Simulation summary

PW91 predicts that rock-salt HfC in Fm-3m (remark: doubtful) has a DOS within ~0.4 eV of E<sub>F</sub> of 0.139 states/eV per atom.

DFT-PBE gives a (1 0 1) slab of L10-ordered MnGa (10.9 Å thick) a work function φ of 4.52 eV.

DFT-PBEsol gives tetragonal HfTi<sub>2</sub>ZrO<sub>8</sub> in P422 a static dielectric constant of 34.7.

DFT-PBEsol gives monoclinic InB<sub>2</sub>Al<sub>3</sub>P<sub>6</sub> in Cm a CBM effective mass of 0.35 m0.

DFT-PBEsol gives a (10-10) slab of trigonal KAgBr<sub>2</sub> in P-3m1 (7.3 Å thick) an electron affinity (EA) of 3.10 eV.

DFT-PBE predicts that the (11-20) surface of Al2AsBi in P3m1 (8.5 Å film) has an electron affinity (EA) of 3.71 eV.

HSE06@PBE gives a (1 1 0) slab of zinc-blende AlSb (8.7 Å thick) a calculated smallest valence-to-conduction band gap at the same k-point of 1.808 eV. Measurements on bulk AlSb (F-43m) find a smallest direct gap of 2.22 eV.

DFT-PBE gives a (11-20) slab of trigonal NbSiC<sub>2</sub> in P3m1 (6.4 Å thick) a surface formation energy of 1.73 J/m².

DFT-PBEsol predicts that tetragonal Al<sub>3</sub>In in I4/mmm has a DOS within ~0.4 eV of E<sub>F</sub> of 0.422 states/eV per atom and an enthalpy of mixing ΔH<sub>mix</sub> with respect to pure I4/mmm indium and I4/mmm aluminum of 137.1 meV atom⁻¹.

DFT-PBEsol gives the (11-20) surface of HgZnS2 in P3m1 (3.9 Å film) an E<sub>vac</sub> − E<sub>VBM</sub> of 6.07 eV.

MACE-MPA-0 (machine-learned potential) predicts that BaSrH3NO6 in P-6 has a formation energy per atom of -1.72 eV/atom.

DFT-PBE predicts that a neutral H interstitial in TaNbO5 in Pm (28-atom cell, from the pure elements) has a defect formation energy of 2.41 eV.

DFT-r2SCAN gives Heusler LuAu<sub>2</sub>In a DOS within ~0.2 eV of E<sub>F</sub> of 0.397 states/eV per atom and a mean Fermi speed of 9.455 10⁵ m/s.

MACE-MPA-0 (machine-learned potential) gives S substituting for As (site 1 of 3) in Nb6As5P in C2 (1 in 15) a substitution energy of -0.12 eV.

GFN1-xTB (tight binding) predicts that a neutral W-site vacancy (V<sub>W</sub>) in 2H-WS<sub>2</sub> (24-site supercell) (remark: doubtful: it relaxed to a cell whose proportions differ from the given one's by over 8%) has a calculated HOMO-LUMO gap of 0.000 eV.

DFT-PBEsol gives a (0 0 1) slab of MnP-type PtSi (14.8 Å thick) a DOS within ~0.2 eV of E<sub>F</sub> of 0.345 states/eV per atom.